Calculated properties

Within DFT (LDA), the (010) surface of Ga3P2As (Imm2) (5.8 Å film) (remark: doubtful: the gap is so narrow that the bands may be crossed or inverted) is found to have a calculated lowest direct band-gap energy E_dir of 0.808 eV.

Within DFT-PBEsol, a HfZr₄N₅(001) slab (I4/m, no. 87) (9.1 Å film) (remark: doubtful) is found to have an electronic density of states near the Fermi level (within about 0.2 eV) of 0.429 states/eV per atom.

The (100) surface of Ba2SnPbO6 (I4/m) (5.9 Å film) was studied in DFT-r2SCAN, where its mean nearest-neighbour distance equals 2.136 angstrom, its geometric slab thickness excluding atomic radii equals 5.226 angstrom and its closest atom–atom distance equals 1.938 angstrom.

Within WC, a Ga-for-Bi substitution (Ga_{Bi}) (site 2 of 2) in a sheet of ScBi₂SbTe₆ (1 in 4) (remark: doubtful: it includes the strain energy of another functional's geometry) is found to have a substitution energy of 0.3 eV.

a SrPbCuO₃(100) slab (Imm2, no. 44) (5.3 Å film) was studied in DFT-PBEsol, where its electronic density of states near the Fermi level (within about 0.2 eV) equals 0.289 states/eV per atom.

The (100) face of GaSb (gallium antimonide) (I4̄m2, no. 119) (16.6 Å film) was studied in PBE+D3(BJ)+SOC, where its electronic density of states near the Fermi level (within about 0.2 eV) equals 0.446 states/eV per atom.

Within DFT-r2SCAN, CoNi2Si6 (I4/mmm) is found to have an electronic density of states near the Fermi level (within about 0.2 eV) of 0.141 states/eV per atom.

Cd₂H₃F (Pn3̄m, no. 224) was studied in DFT-r2SCAN, where its volume equals 12 Å3/atom.

a S-phase MgCuAl₂(001) slab (10.7 Å film) was studied in DFT-PBEsol, where its mean nearest-neighbour distance equals 2.520 angstrom, its geometric slab thickness excluding atomic radii equals 9.772 angstrom and its closest atom–atom distance equals 2.453 angstrom.

MgH2MoO5 (P-1) was studied in DFT-PBEsol (remark: doubtful), where its hole effective mass (harmonic mean over directions) equals 5.091 mₑ.

Within PBE+D3, the (11-20) surface of In2GaAs3 (P3m1) (6.3 Å film) (remark: doubtful: it includes the strain energy of another functional's geometry) is found to have a surface formation energy of 0.7 J/m².

In the lab, CrCl3 (R-3) shows an ordered moment of 2.86 μB (single crystal, for Cr, 5.5 K, single-crystal neutron diffraction). Within r2SCAN+rVV10, rhombohedral chromium trichloride is found to have a maximum local spin moment of 2.695 μB.

Pb₂STe (R3̄m, no. 166) was studied in DFT-HSE06, where its calculated lowest direct band-gap energy E_dir equals 0.889 eV.

Within PW91, Pd₃Zn (P6₃/mmc, no. 194) (remark: doubtful: it includes the strain energy of another functional's geometry) is found to have a formation enthalpy of -0.3 eV/atom.

an α-iron(001) slab (11.3 Å film) was studied in DFT-PBE (remark: doubtful), where its electronic density of states near the Fermi level (within about 0.2 eV) equals 1.182 states/eV per atom.

OsFeSb3As (Pm) was studied in DFT-PBEsol, where its volume equals 19 Å3/atom.